[r²SCAN+rVV10] FePtPdNi in P2/m, uniaxial ε_[100] = +4.5%, ε⊥ = 0: net spin moment = 1.22 Bohr magnetons per atom
[DFT-HSE06] SrY2CoO5 in Immm, alternating spin-up and spin-down (001) planes: net spin moment = 0.00 Bohr magnetons per atom
[DFT-r2SCAN] InFeO3 in Pm-3m: net spin moment = 0.66 Bohr magnetons per atom
[PBE+U] CaLaCoO4 in P212121: net spin moment = 0.29 Bohr magnetons per atom
[DFT-r2SCAN] VFeO3 in R-3: net spin moment = 0.60 Bohr magnetons per atom [experimental value: VFeO3 (phase not stated): saturation moment per atom = 0.03 μB (4.2 K, at 11 kG, weak net moment, vibrating coil magnetometer)]
[DFT-PBE] CrV2CGe in Cmcm: net spin moment = 0.00 Bohr magnetons per atom
[DFT-PBE] YTiFe4 in F-43m (remark: doubtful): net spin moment = 0.95 Bohr magnetons per atom
[WC] RuCu2 in Fm-3m: net spin moment = 0.54 Bohr magnetons per atom
[PBE+U] Li2MnNiO4 in Imma: net spin moment = 0.12 Bohr magnetons per atom
[DFT-PBEsol] fcc Ni: net spin moment = 0.65 Bohr magnetons per atom [experimental value: saturation moment per atom = 0.6 μB (fcc)]
[HSEsol] CrTaO4 in Pmn21: net spin moment = 0.50 Bohr magnetons per atom
[DFT-PBE] Mn2PdZn in P4/mmm, +1.2% biaxial strain in the (001) plane (remark: not the ground state): net spin moment = 1.94 Bohr magnetons per atom
[DFT-PBEsol] Mn3Pt3SbP2 in P-6: net spin moment = 1.22 Bohr magnetons per atom
[DFT-PBEsol] ordered Zr0.5Ti0.5Cu in P4mm, biaxially strained by +0.5% in the (001) plane (remark: doubtful): net spin moment = 0.25 Bohr magnetons per atom
[DFT-r2SCAN] L11 CoPt in R-3m: net spin moment = 1.10 Bohr magnetons per atom [experimental value: CoPt (CuAu type, P4/mmm): saturation moment per atom = 1 μB (0 K, ordered state)]
[DFT-PBEsol] NaCrO2 in C2/m, [001] axis strained uniaxially by -1.5%: net spin moment = 0.00 Bohr magnetons per atom
[RPBE] BaNiF4 in Cmc21: net spin moment = 0.33 Bohr magnetons per atom
[DFT-PBE] FeCoNi in I4mm: net spin moment = 1.60 Bohr magnetons per atom [experimental value: Fe0.333Co0.333Ni0.333 (alloy, Fm-3m): saturation moment per atom = 1.702 μB (5 K, SQUID magnetometry)]
[DFT-PBE] Lu2Ni12As7 in P-6: net spin moment = 0.00 Bohr magnetons per atom
[DFT-PBEsol] B2 FeCo in Pm-3m: net spin moment = 2.27 Bohr magnetons per atom [experimental value: saturation moment per atom = 2.35 μB (CuZn type, 0 K, ordered state)]
[DFT-HSE06] PrBi2O4I in P4/mmm: net spin moment = 0.24 Bohr magnetons per atom
[PBE+U] Fe3N4 in Fd-3m: net spin moment = 0.41 Bohr magnetons per atom
[PBE+U] Sr4TiV3O12 in C2/m: net spin moment = 0.15 Bohr magnetons per atom
[DFT-PBEsol] CoPtNi in Imm2, uniaxial ε_[100] = +1.5%, ε⊥ = 0: net spin moment = 0.95 Bohr magnetons per atom